Q: What does HSE06@PBE give for a 2D sheet of ZrPtSSe3 (+1.5% biaxial strain in its plane)?
A: The theoretical energy gap is 1.3 eV.

Q: What does DFT-PBE give for Hf2Si2PBr (P4mm)?
A: The volume is 18 Å3/atom.

Q: What does DFT (LDA) give for ZnCl2 (zinc chloride) (P-3m1) (remark: without LO-TO splitting)?
A: The highest phonon wavenumber at q = 0 (without LO–TO splitting) is 264 cm^-1.

Q: What does SevenNet-0 (machine-learned potential) give for MgB2TiO6 (R-3) (-0.8% biaxial strain in the (11-20) plane)?
A: The elastic strain energy is 0.973 meV/atom and the mean in-plane stress (negative in compression) is -2.116 GPa.

Q: What does DFT-PBEsol give for a 2D sheet of BiSbSe3?
A: The unit-cell parameter a is 4.053 angstrom, the mean NN distance is 2.846 angstrom and the thickness between the outermost atoms is 6.919 angstrom.

Q: What does DFT-PBEsol give for Ag2BaS2 (P-3m1) (-1.5% biaxial strain in the (10-10) plane)?
A: The lattice constant c is 7.041 angstrom, the calculated density is 6.117 g/cc, the mean NN distance is 2.700 angstrom, the distance from sulfur to the closest atom in its first coordination shell is 2.605 angstrom, the first-shell S bond distance (max.) is 2.620 angstrom and the strain perpendicular to the (10-10) plane is 1.306 %.
When unstrained Ag2BaS2 (P-3m1) is measured, a = 4.386, c = 7.194 Å (X-ray diffraction).

Task: estimate the DFT-PBEsol result for HfZrSr2O6 (Amm2).
Answer: m_e* 0.66 m_e

Task: estimate the DFT (r2SCAN) result for Mg5In (P-62m) (+2.4% biaxial strain in the (0001) plane, other dimensions held).
Answer: theoretical energy gap 0.0 eV

Task: estimate the rSCAN result for a 2D sheet of NiClI (+2.4% biaxial strain in its plane) (remark: doubtful).
Answer: E_vac − E_VBM 5.5 eV

Task: estimate the DFT-PBEsol result for B2 YMg.
Answer: theoretical energy gap 0.0 eV

Q: What does rev-vdW-DF2 give for MoReTe4 (Cm)?
A: The density of states N(E) averaged over approximately E_F ± 0.2 eV is 0.420 states/eV per atom.

Q: What does DFT-PBEsol give for AlGa2As2Sb (Imm2) (-2.25% uniaxial strain along [100], other dimensions held)?
A: The lowest ω_opt(Γ) (< 0 if imaginary) is 56.78 cm^-1.

Q: What does SCAN give for rutile tungsten dioxide (remark: doubtful)?
A: The density of states N(E) averaged over approximately E_F ± 0.2 eV is 0.276 states/eV per atom.

Q: What does CHGNet 0.3.0 (machine-learned potential) give for SnGeSTe (R3m) (-3.6% biaxial strain in the (0001) plane) (remark: without LO-TO splitting)?
A: The highest phonon wavenumber at q = 0 (without LO–TO splitting) is 159 cm^-1.

Q: What does PBE+U give for TaMn3Li2O8 (R-3m)?
A: The unit-cell parameter a is 6.007 angstrom and the lattice constant c is 15.28 angstrom.

Q: What does revTPSS give for TbN (Fm-3m)?
A: The Fermi-surface average of v_F is 1.405 10⁵ m/s and the highest spin moment of any atom is 5.799 Bohr magnetons.
In the lab, TbN (Fm-3m) shows an ordered moment of 7 μB (rock salt, for Tb).

Q: What does GFN1-xTB (tight binding) give for In3P2As (P3m1)?
A: The modulus of rigidity (Hill average) is 20.83 GPa, the Hill-averaged Young's modulus is 56.23 GPa, the elastic stiffness coefficient c11 is 94.48 GPa, the elastic stiffness coefficient c12 is 48.65 GPa, the elastic stiffness coefficient c13 is 43.36 GPa and the elastic stiffness coefficient c33 is 101.5 GPa.

Task: estimate the LAK result for PdNiSn2 (Pmn21) (remark: doubtful: it includes the strain energy of another functional's geometry).
Answer: formation energy from the elements 0.0 eV per atom

Q: What does revPBE give for PdBi (Pm-3m)?
A: The theoretical energy gap is 0.0 eV.
As measured, PdBi (orthorhombic, Cmc21) has a band gap of 0 eV (a metal, no gap).

Q: What does PBE+D3 give for rock-salt sodium iodide?
A: The volume is 33 Å3/atom.
In the lab, it shows a volume of 33.90 Å³/atom (diffraction).

Q: What does DFT (LDA) give for L12 Pt3Mn (Pm-3m)?
A: The theoretical energy gap is 0.0 eV.

Q: What does DFT-PBEsol give for Ga2GeSiO7 (Cm)?
A: The volume is 11 Å3/atom.

Q: What does DFT-PBEsol give for Nb4Ta3C7 (C2/m) (on the lattice of Ta3Nb4N7)?
A: The mean NN distance is 2.175 angstrom and the average distance from the C site to its 6 nearest neighbors is 2.191 angstrom.

Task: estimate the DFT-PBEsol result for BiYBa2O6 (P4/mmm) (P4/mmm order with 33% unlike pairs).
Answer: energy relative to the Fm-3m ordering 94.27 meV/atom